Simulation summary

With HSE06, we obtain for KScSe2 (potassium scandium selenide) (P-3m1, trigonal) a theoretical lowest direct bandgap of 2.858 eV.
Experiment gives unstrained CuScS2 (P3m1) a smallest direct gap of 2.3 eV (optical absorption). Calculations on CuScS2 (copper scandium sulfide) (I-42d, tetragonal) ([001]–[110] shear strain: +2.25%) with DD-PBE0 yield a theoretical lowest direct bandgap of 2.286 eV.
With HSE06, we obtain for AgGaSTe (Cc) a theoretical lowest direct bandgap of 1.573 eV.
With HLE16, we obtain for Al5AsSb4 (Imm2, orthorhombic) (at a pressure of 1 GPa) a theoretical lowest direct bandgap of 1.365 eV.